{"compound": "monoclinic MoS₄Sn", "space_group": "No. 8", "method": "PBE+D3(BJ)", "electronic density of states near the Fermi level (within about 0.2 eV) [states/eV per atom]": 0.332}
{"compound": "Li2BiSbF12", "space_group": "P-1", "method": "DFT (PBEsol)", "remark": "doubtful", "hole conductivity effective mass (directional harmonic mean) [m_e]": 7.468}
{"compound": "zinc-blende gallium arsenide", "space_group": "No. 216", "method": "PBE+D3(BJ)", "atomic volume [Å³ per atom]": 23.2, "expt.": "volume 22.59 Å³/atom (diffraction)"}
{"compound": "trigonal HfMo₂ReS₈", "space_group": "No. 156", "method": "PBE+D3(BJ)", "net magnetization [μ_B/atom]": 0.04}
{"compound": "orthorhombic As₂B₃GaN₂", "space_group": "No. 25", "method": "rVV10", "formation enthalpy [eV atom⁻¹]": 0.15}
{"compound": "anhydrite (CaSO4)", "space_group": "Cmcm", "method": "DFT (PBEsol)", "longest S–neighbour distance in the first coordination sphere [Å]": 1.485}
{"compound": "orthorhombic Ba₃HfO₉Ti₂", "space_group": "No. 65", "system": "ε_[100] = -2%, uniaxial", "method": "DFT (PBE)", "longest Hf–neighbour distance in the first coordination sphere [Å]": 2.091, "strain averaged over the two transverse directions [%]": 0.473}
{"compound": "monoclinic Mo₃N₂Ta", "space_group": "No. 12", "method": "r2SCAN+rVV10", "atomic volume [Å³ per atom]": 12.2}
{"compound": "ZrTiO4", "space_group": "P-4m2", "method": "GW (G0W0@LDA)", "computed lowest direct bandgap [eV]": 4.081, "expt.": "ZrTiO4 (alloy, Pbcn): band gap 3.65 eV (diffuse reflectance at room temperature)"}
{"compound": "hexagonal MoS₂Se₂Ta", "space_group": "No. 187", "method": "DFT (PBE)", "remark": "doubtful: it includes the strain energy of another functional's geometry", "formation enthalpy [eV atom⁻¹]": -0.82}
{"compound": "monoclinic Fe₄O₇SrY", "space_group": "No. 5", "method": "PBE+U", "formation enthalpy [eV atom⁻¹]": -2.22}
{"compound": "L12 FePd₃", "system": "biaxially strained by +1.2% in the (001) plane", "method": "DFT (PBE)", "calculated density [g/cc]": 10.51, "mean NN distance [Å]": 2.745, "shortest Fe nearest-neighbour distance [Å]": 2.745, "longest Fe–neighbour distance in the first coordination sphere [Å]": 2.782, "strain perpendicular to the (001) plane [%]": -1.503}